Calculations on CdMnSeTe (R3m) with LDA (remark: not the ground state) yield a mean atomic volume of 28.2 A^3/atom.

With PET-MAD-S 1.6 (machine-learned potential), we obtain for MgSn₂Zn₅Te₈ (#156) a mean atomic volume of 32.6 A^3/atom.

Calculations on B2 MgAu (Pm-3m) (at 12 GPa) with MACE-MPA-0 (machine-learned potential) yield a mean atomic volume of 16.0 A^3/atom. Experiment gives MgAu (Pm-3m) at ambient pressure a volume of 17.48 Å³/atom (diffraction).

Calculations on HfZr₃C₄ (#123) (+0.5% isotropic strain within the (001) plane) with PBEsol yield a mean atomic volume of 12.7 A^3/atom.

Calculations on TiV₂NbO₈ (#35) ([001] axis strained uniaxially by -2%) with PBEsol yield a mean atomic volume of 10.3 A^3/atom.

Calculations on zirconium(IV) selenide (ZrSe₂) (#60) with SevenNet-0 (machine-learned potential) yield a mean atomic volume of 26.2 A^3/atom.

Calculations on t-hafnium(IV) oxide (+2% isotropic strain within the (110) plane) with PBEsol yield a mean atomic volume of 11.1 A^3/atom. In the lab, unstrained HfO2 (P21/c) shows a volume of 11.53 Å³/atom (diffraction).

Calculations on titanium(IV) oxide-B (-2% isotropic strain within the (001) plane) with GFN1-xTB (tight binding) yield a mean atomic volume of 10.3 A^3/atom. In experiments on unstrained TiO2 (P42/mnm), the volume is 10.39 Å³/atom (diffraction).

With SCAN, we obtain for Mg3ZnN (Pm-3m) a mean atomic volume of 15.2 A^3/atom.

Calculations on CoPtNi2Si4 (Pm) (-2% uniaxial strain along [001]) with GFN1-xTB (tight binding) (remark: doubtful: it relaxed to a cell whose proportions differ from the given one's by over 8%) yield a mean atomic volume of 13.9 A^3/atom.

Calculations on ZnInAlO4 (Imma) (-4.5% uniaxial strain along [010]) with r2SCAN yield a mean atomic volume of 10.8 A^3/atom.

Calculations on Ti2VMoN4 (Cm) (+1.2% biaxial strain in the (010) plane) with PBE yield a mean atomic volume of 9.7 A^3/atom.

Calculations on Ca₂Fe₅B₄ (#69) with PBE yield a mean atomic volume of 11.9 A^3/atom.

Calculations on ZrNbN₂ (#59) with PBEsol yield a mean atomic volume of 11.1 A^3/atom.

With PBE, we obtain for PtCd₂ (#225) a mean atomic volume of 22.3 A^3/atom.

Calculations on Hf₃Nb₂N₅ (#166) (12 GPa) with PET-OMAD-S (machine-learned potential) yield a mean atomic volume of 10.6 A^3/atom.